Zn4S2SeTe (P3m1), -1% uniaxial strain along [0001] by r2SCAN meta-GGA → lattice constant a 3.994 Å, lattice constant c 25.92 Å, density 4.936 g/cm³, mean distance to the nearest neighbour 2.388 Å, shortest distance from S to its first shell of neighbours 2.312 Å, longest distance from S to its first shell of neighbours 2.403 Å
brownmillerite Sr2In2O5 (No. 46) by r2SCAN meta-GGA → lattice constant a 15.89 Å, lattice constant b 6.079 Å, lattice constant c 5.846 Å, density 5.702 g/cm³, mean distance to the nearest neighbour 2.169 Å, shortest distance from In to its first shell of neighbours 2.030 Å; vs expt.: a = 15.84, b = 6.049, c = 5.81 Å (diffraction, on the paper's own axes)
C8H6Se2 (No. 14) by r2SCAN+D3(BJ) → lattice constant a 9.357 Å, lattice constant b 5.730 Å, lattice constant c 7.843 Å, density 2.244 g/cm³, mean distance to the nearest neighbour 1.215 Å, β of the conventional cell 113.7 °
MnRh2In (No. 123), (001)-plane biaxial strain: +1% by r2SCAN meta-GGA → lattice constant a 3.162 Å, lattice constant c 6.164 Å, density 10.12 g/cm³, mean distance to the nearest neighbour 2.698 Å, shortest distance from In to its first shell of neighbours 2.752 Å, longest distance from In to its first shell of neighbours 3.162 Å
Rb2AgTlF6 (No. 12), uniaxial strain ∥ [100]: -2% by HSE06 hybrid DFT → lattice constant a 10.88 Å, lattice constant b 6.396 Å, lattice constant c 6.497 Å, density 5.315 g/cm³, mean distance to the nearest neighbour 2.325 Å, shortest distance from F to its first shell of neighbours 2.169 Å
CdLaAu2Zn2 (No. 164), uniaxial strain ∥ [11-20]: +2.25% by r2SCAN meta-GGA → lattice constant a 4.505 Å, lattice constant c 7.018 Å, density 10.30 g/cm³, mean distance to the nearest neighbour 2.759 Å, shortest distance from La to its first shell of neighbours 3.227 Å, longest distance from La to its first shell of neighbours 3.509 Å
TaPtS2Se2 (P2/m) by r2SCAN+D3(BJ) → lattice constant a 5.793 Å, lattice constant b 3.579 Å, lattice constant c 6.097 Å, density 7.856 g/cm³, mean distance to the nearest neighbour 2.467 Å, β of the conventional cell 90.47 °
titanium tritelluride (No. 123), (110)-plane biaxial strain: -1% by DFT (PBEsol) → lattice constant a 4.246 Å, lattice constant c 5.992 Å, density 6.620 g/cm³, mean distance to the nearest neighbour 2.981 Å, shortest distance from Te to its first shell of neighbours 2.981 Å, longest distance from Te to its first shell of neighbours 3.023 Å
Y3Ru2In (No. 123) by r2SCAN meta-GGA → lattice constant a 3.466 Å, lattice constant c 10.96 Å, density 7.365 g/cm³, mean distance to the nearest neighbour 2.987 Å, shortest distance from Y to its first shell of neighbours 2.912 Å, longest distance from Y to its first shell of neighbours 3.466 Å
strontium aluminum niobate (No. 225) by HSE06 hybrid DFT → lattice constant a 7.772 Å, density 5.533 g/cm³, mean distance to the nearest neighbour 2.087 Å; vs expt.: a = 7.779 Å (295 K, X-ray powder diffraction)
Ru4Rh3Co (No. 6), (001)-plane biaxial strain: +1.6% by DFT (PBEsol) → lattice constant a 4.704 Å, lattice constant b 2.715 Å, lattice constant c 8.370 Å, density 11.99 g/cm³, mean distance to the nearest neighbour 2.590 Å, shortest distance from Co to its first shell of neighbours 2.565 Å
YPd4Cu2Si (No. 166), (0001)-plane biaxial strain: +1.5% by r2SCAN meta-GGA → lattice constant a 4.443 Å, lattice constant c 21.65 Å, density 9.014 g/cm³, mean distance to the nearest neighbour 2.534 Å, shortest distance from Si to its first shell of neighbours 2.310 Å, longest distance from Si to its first shell of neighbours 2.657 Å
C4HN5 (No. 14), uniaxial strain ∥ [100]: +1.5% by r2SCAN+D3(BJ) → lattice constant a 6.071 Å, lattice constant b 10.81 Å, lattice constant c 7.508 Å, density 1.609 g/cm³, mean distance to the nearest neighbour 1.196 Å, shortest distance from H to its first shell of neighbours 1.023 Å; vs expt.: C4HN5 (P21/c): a = 6.016, b = 11.217, c = 7.562 Å (single crystal, 200 K, single-crystal X-ray diffraction, on the paper's own axes)
Ga4NP3 (No. 156) by r2SCAN meta-GGA → lattice constant a 3.696 Å, lattice constant c 12.15 Å, density 4.457 g/cm³, mean distance to the nearest neighbour 2.204 Å, shortest distance from N to its first shell of neighbours 1.961 Å, longest distance from N to its first shell of neighbours 2.197 Å
Sc2CuAgO4 (No. 12), at 1.5 GPa by r2SCAN meta-GGA → lattice constant a 24.34 Å, lattice constant b 3.208 Å, lattice constant c 5.541 Å, density 5.119 g/cm³, mean distance to the nearest neighbour 1.978 Å, shortest distance from Cu to its first shell of neighbours 1.857 Å
C5H5ClIAs (No. 11), at 3 GPa by r2SCAN+D3(BJ) → lattice constant a 7.141 Å, lattice constant b 5.976 Å, lattice constant c 8.188 Å, density 2.893 g/cm³, mean distance to the nearest neighbour 1.300 Å, shortest distance from I to its first shell of neighbours 1.650 Å
Ag2InBi3 (Amm2) by r2SCAN meta-GGA → lattice constant a 3.445 Å, lattice constant b 5.091 Å, lattice constant c 18.24 Å, density 9.941 g/cm³, mean distance to the nearest neighbour 2.992 Å, shortest distance from Bi to its first shell of neighbours 3.040 Å
Li12As2BiP (No. 44), uniaxial strain ∥ [010]: -2.4% by r2SCAN meta-GGA → lattice constant a 4.421 Å, lattice constant b 15.40 Å, lattice constant c 7.671 Å, density 3.009 g/cm³, mean distance to the nearest neighbour 2.519 Å, shortest distance from Bi to its first shell of neighbours 2.650 Å
Mg4CdHgZn2Se8 (No. 6) by r2SCAN meta-GGA → lattice constant a 7.243 Å, lattice constant b 4.184 Å, lattice constant c 13.97 Å, density 4.671 g/cm³, mean distance to the nearest neighbour 2.541 Å, β of the conventional cell 99.96 °
C15H10O2 (P-1), at 3 GPa by HSE06+D3 → lattice constant a 3.540 Å, lattice constant b 9.014 Å, lattice constant c 14.29 Å, density 1.675 g/cm³, mean distance to the nearest neighbour 1.145 Å, shortest distance from C to its first shell of neighbours 1.076 Å; vs expt.: C15H10O2 (P-1): a = 3.89, b = 9.384, c = 14.852 Å (single crystal, 296 K, single-crystal X-ray diffraction, on the paper's own axes)
PtCo2 (Fd-3m), spins parallel by DFT (PBEsol) → lattice constant a 6.610 Å, density 14.40 g/cm³, mean distance to the nearest neighbour 2.471 Å
NiAs-type NbS (P63/mmc) by r2SCAN meta-GGA → lattice constant a 3.297 Å, lattice constant c 6.633 Å, density 6.647 g/cm³, mean distance to the nearest neighbour 2.524 Å, shortest distance from S to its first shell of neighbours 2.524 Å, longest distance from S to its first shell of neighbours 2.524 Å; vs expt.: a = 3.32, c = 6.46 Å (NiAs type)
PtNi6Au (No. 123), (001)-plane biaxial strain: -2.25% by DFT (PBEsol) → lattice constant a 3.539 Å, lattice constant c 7.429 Å, density 13.28 g/cm³, mean distance to the nearest neighbour 2.502 Å, shortest distance from Ni to its first shell of neighbours 2.502 Å, longest distance from Ni to its first shell of neighbours 2.594 Å
W4IrPt3 (No. 42), uniaxial strain ∥ [010]: +1.6% by r2SCAN meta-GGA → lattice constant a 5.481 Å, lattice constant b 9.104 Å, lattice constant c 9.827 Å, density 20.49 g/cm³, mean distance to the nearest neighbour 2.740 Å, shortest distance from W to its first shell of neighbours 2.737 Å
fergusonite YNbO4 (C2/c), -1.5% biaxial strain in the (010) plane by HSE06 hybrid DFT → lattice constant a 6.928 Å, lattice constant b 11.09 Å, lattice constant c 4.990 Å, density 5.681 g/cm³, mean distance to the nearest neighbour 1.933 Å, shortest distance from Nb to its first shell of neighbours 1.838 Å; vs expt.: YNbO4 (C2/c): a = 7.645, b = 10.999, c = 5.317 Å (structure refinement by Weitzel & Schröcke, on the paper's own axes); unstrained YNbO4 (C2/c): density 5.52 g/cm³
Ba2ScSnO6 (No. 225) by r2SCAN meta-GGA → lattice constant a 8.317 Å, density 6.170 g/cm³, mean distance to the nearest neighbour 2.241 Å
SrMnTeO6 (No. 149) by HSE06 hybrid DFT → lattice constant a 5.065 Å, lattice constant c 5.428 Å, density 5.042 g/cm³, mean distance to the nearest neighbour 1.970 Å
HfTi2NiSi4 (No. 6) by r2SCAN meta-GGA → lattice constant a 5.061 Å, lattice constant b 3.682 Å, lattice constant c 6.307 Å, density 6.335 g/cm³, mean distance to the nearest neighbour 2.443 Å, β of the conventional cell 96.78 °
Ti2N2S (No. 164) by r2SCAN meta-GGA → lattice constant a 3.380 Å, lattice constant c 6.118 Å, density 4.275 g/cm³, mean distance to the nearest neighbour 2.129 Å
CsPo (No. 55) by HSE06 hybrid DFT → lattice constant a 6.338 Å, lattice constant b 11.90 Å, lattice constant c 5.218 Å, density 5.769 g/cm³, mean distance to the nearest neighbour 3.440 Å, shortest distance from Po to its first shell of neighbours 2.980 Å
MgB2GeO6 (R-3) by HSE06 hybrid DFT → lattice constant a 4.569 Å, lattice constant c 14.42 Å, density 4.099 g/cm³, mean distance to the nearest neighbour 1.501 Å
PdPtNi2Ge2 (No. 99) by r2SCAN meta-GGA → lattice constant a 3.626 Å, lattice constant c 6.178 Å, density 11.53 g/cm³, mean distance to the nearest neighbour 2.391 Å